Li2InGa2Si2As in P3m1 / r2SCAN+rVV10 / bulk modulus 63 GPa
Mn2TiO6 in C2/m / r2SCAN+U / bulk modulus 178 GPa
triclinic Th4Sm2LaN7 in P1, triclinic / r²SCAN / bulk modulus 167 GPa
cubic Pt18Pd15CdSe30 in P-43m, cubic / r²SCAN / bulk modulus 117 GPa
rhombohedral Sn6Co4Te3S3 in R3, rhombohedral / r²SCAN / bulk modulus 87 GPa
orthorhombic-I HfO2 in Pbca / r²SCAN / bulk modulus 240 GPa [lab value: bulk modulus 220 GPa (at room temperature, by x-ray diffraction under pressure)]
Sc3B4O in R-3m / r²SCAN / bulk modulus 194 GPa
hexagonal Ru3Hf3As2Te in P-62m, hexagonal / r2SCAN+rVV10 / bulk modulus 201 GPa
KDy2CuO4 in P63/mmc / r2SCAN+U / bulk modulus 103 GPa
tetragonal Ti2Y2O5S2 in I4/mmm, tetragonal / r2SCAN+rVV10 / bulk modulus 147 GPa
cubic HfLu3N4 in Pm-3m, cubic / GGA-PBEsol / bulk modulus 213 GPa
tetragonal CuRhMg4 in I422, tetragonal / r²SCAN / bulk modulus 68 GPa
cubic AlCo8Mn4Si3 in Pm-3m, cubic / r²SCAN / bulk modulus 229 GPa
rhombohedral ScNb2MoC3H in R3m, rhombohedral / r²SCAN / bulk modulus 234 GPa
WRhPd in Imm2 / r²SCAN / bulk modulus 281 GPa
AlVO4 in P-1 / r²SCAN / bulk modulus 122 GPa
tetragonal B4AsP3 in I-42m, tetragonal / r²SCAN / bulk modulus 162 GPa
SrErNiH5 in P21/m / r²SCAN / bulk modulus 61 GPa
Ba3LaO4 in C2/m / r²SCAN / bulk modulus 84 GPa
monoclinic Al4Ga3TlI16 in P2, monoclinic / r²SCAN / bulk modulus 6 GPa
chalcopyrite SnBeAs2 / r²SCAN / bulk modulus 68 GPa
cubic Ga2MgS4 in Fd-3m, cubic / r2SCAN+rVV10 / bulk modulus 84 GPa
rhombohedral V3TaO6 in R3, rhombohedral / r2SCAN+U / bulk modulus 187 GPa
rhombohedral ScCo6Cu7O14 in R-3, rhombohedral / r2SCAN+U / bulk modulus 188 GPa
tetragonal SnBeCu2S4 in I-42m, tetragonal / r²SCAN / bulk modulus 81 GPa
orthorhombic Ti2GdLiO6 in Cmc2_1, orthorhombic / r²SCAN / bulk modulus 141 GPa
BaTh5P4 in P-3m1 / GGA-PBEsol / bulk modulus 53 GPa
rhombohedral W2TaC2 in R-3m, rhombohedral / r²SCAN / bulk modulus 337 GPa
ZrTi4C5 in R-3m / r²SCAN / bulk modulus 252 GPa
SrCu9Al4 in I4/mcm / r²SCAN / bulk modulus 113 GPa
BaMoO4 in P21/c / r2SCAN+U / bulk modulus 44 GPa [lab value: BaMoO4 (scheelite, I41/a): bulk modulus 56 GPa (high-pressure synchrotron powder X-ray diffraction)]
monoclinic Os4Te3Se5 in Pm, monoclinic / r2SCAN+rVV10 / bulk modulus 148 GPa